Computed values

When strontium yttrium gold telluride (SrYAuTe3) (Cmcm) is calculated with HSE06, the theoretical band gap E_g is 1.24 eV.

When terbium lutetium chloride (TbLuCl6) (P-6) is calculated with HSE06 (remark: 4f levels left out), the theoretical band gap E_g is 5.26 eV.

We ran HSE06 on copper niobium oxide (CuNbO3) (C2/m) and found that its theoretical band gap E_g is 2.21 eV. Experimentally, it has a band gap of 1.89 eV (powder, diffuse reflectance).

We ran r2SCAN+rVV10 on PbScO2F (Cmcm) and found that its theoretical band gap E_g is 2.82 eV.

When cesium gold oxide (CsAuO) (I4/mmm) is calculated with HSE06, the theoretical band gap E_g is 2.47 eV.

We ran HSEsol on barium silver tin selenide (BaAg2SnSe4) (I222) and found that its theoretical band gap E_g is 0.81 eV. As measured, BaAg2SnSe4 (I222) has a band gap of 1.42 eV (orthorhombic).

When Ra2BaWO6 (Fm-3m) is calculated with HSE06, the theoretical band gap E_g is 4.11 eV.

We ran r2SCAN+U on schafarzikite-type zinc antimonite (spin-restricted) and found that its theoretical band gap E_g is 3.03 eV.